Simulation summary

* InAu (No. 11): PET-MAD-S 1.6 (machine-learned potential) bulk modulus 75 GPa
* ScZnIn2 (P4/mmm): r²SCAN density of states within about 0.2 eV of the Fermi level 0.316 states/eV per atom, mean Fermi velocity 8.042 10⁵ m/s
* Y2ScCu9 (R-3m): GGA-PBEsol density of states within about 0.4 eV of the Fermi level 0.648 states/eV per atom
* CsAsCl6 (No. 216), lattice parameters set to CsVCl6 values: r²SCAN calculated band gap 1.3 eV
* 3R-NbS2, +2% [11-20] uniaxial strain: r2SCAN+D3(BJ) mean Fermi velocity 2.177 10⁵ m/s, energy relative to the unstrained cell 3.582 meV/atom, uniaxial stress, positive in tension 2.968 GPa
* Sr6LiMgIn4 (C2/m), -1.5% uniaxial strain along [100]: r²SCAN volume 34 Å³/atom
* C26H26Br2N2Se3 (No. 2): HISS calculated smallest direct gap 1.526 eV
* TiHfYKO6 (No. 216), at 4 gigapascals: HSE lattice constant a 7.880 Å, density 6.113 g/cm³, mean distance to the nearest neighbour 2.100 Å, shortest distance from O to its first shell of neighbours 1.914 Å, longest distance from O to its first shell of neighbours 2.026 Å, change in volume -1.976 %
* Pd9AuSn2 (P-3m1): LDA density of states within about 0.4 eV of the Fermi level 0.520 states/eV per atom
* ordered In0.4Al0.6As0.6Sb0.4 (No. 44), biaxially strained by +1.5% in the (001) plane: GGA-PBEsol mean electron effective mass 0.04 m_e
* Lu2GeBr2 (P-3m1): r2SCAN+D3(BJ) formation energy -1.7 eV/atom
* Au8Fe3 (No. 12), lattice parameters set to Fe3Pd8 values: HSE density of states within about 0.4 eV of the Fermi level 0.240 states/eV per atom, spin polarisation near the Fermi level -18.98 %, largest spin moment on one atom 3.495 μB
* MoFeO4Cl (No. 129): vdW-DF-C09 largest spin moment on one atom 3.832 μB
* monoclinic TaBiBa2O6, +1% [100] uniaxial strain: PET-MAD-S 1.6 (machine-learned potential) volume 16 Å³/atom
* CuZn7 (No. 69): GGA-PBEsol volume 14 Å³/atom
* Ni2CoCuIn2 (P3m1), +3% biaxial strain in the (0001) plane, other dimensions held: r²SCAN net magnetic moment 0.3 μB/atom
* AlIn5P5As (No. 156): PET-OMAD-S (machine-learned potential) formation energy -0.2 eV/atom
* BaRhTeO6 (P312): MACE-MPA-0 (machine-learned potential) elastic constant C44 29.09 GPa, Poisson's ratio (Hill average) 0.317, longitudinal speed of sound in a polycrystal 4.999 km/s, transverse speed of sound in a polycrystal 2.590 km/s, elastic Debye temperature 342.8 K
* C7H6N4S3 (P-1): PET-MAD-S 1.6+D3(BJ) (machine-learned potential) formation energy 0.1 eV/atom
* Tl3AgAu2Ca3 (No. 189), +3% (0001) biaxial strain, out-of-plane dimension fixed: GGA-PBEsol (remark: doubtful) density of states within about 0.2 eV of the Fermi level 0.555 states/eV per atom, energy relative to the unstrained cell 16.35 meV/atom
* KRb2As (No. 194), +1% (0001) biaxial strain, out-of-plane dimension fixed: MACE-MPA-0 (machine-learned potential) energy relative to the unstrained cell 0.962 meV/atom, mean in-plane stress, positive in tension 0.352 GPa
* Au4VTa7 (No. 107): PET-OMat-S (machine-learned potential) shear modulus (Hill average) 55.18 GPa, Young's modulus (Hill average) 150.6 GPa, elastic constant C11 295.8 GPa, elastic constant C12 112.2 GPa, elastic constant C13 153.0 GPa, elastic constant C33 244.9 GPa
* MgGaInO4 (No. 160), +1.6% (0001) biaxial strain, out-of-plane dimension fixed: revTPSS (remark: doubtful) hole mass (harmonic mean over directions) 2.897 m_e
* CuCo2Zr3 (No. 123), biaxially strained by +0.5% in the (001) plane: r²SCAN volume 16 Å³/atom
* MoRu12 (Im-3), +1.5% biaxial strain in the (001) plane: PET-OMat-S (machine-learned potential) energy relative to the unstrained cell 9.188 meV/atom, mean in-plane stress, positive in tension 6.502 GPa
* ordered GeS0.25Se1.5Te0.25 (No. 156), lattice parameters set to Pt4SSe6Te values: r2SCAN+D3(BJ) mean distance to the nearest neighbour 2.593 Å, mean distance from the Ge site to its 6 nearest neighbours 2.602 Å
* Na6CrFeSi2C2O14 (Pm), +2.25% shear strain between [010] and [100]: r2SCAN+rVV10 (remark: not the ground state) largest spin moment on one atom 4.015 μB
* CoMn3Hf2 (No. 166): PET-OMat-S (machine-learned potential) bulk modulus 168 GPa
* AgKC2N2 (No. 166): r²SCAN volume 23 Å³/atom; vs experimental value: AgKC2N2 (P-31c): volume 23.02 Å³/atom (diffraction)
* Ga3Al5N7P (P3m1): MS1 density of states within about 0.4 eV of the Fermi level 0.052 states/eV per atom
* ε-MoO3: r²SCAN median energy of the optical transitions 5.870 eV
* ZrTiIr4Cu2 (P4/mmm), +2% biaxial strain in the (100) plane: GGA-PBEsol density of states within about 0.4 eV of the Fermi level 0.716 states/eV per atom, energy relative to the unstrained cell 10.68 meV/atom, mean in-plane stress, positive in tension 6.272 GPa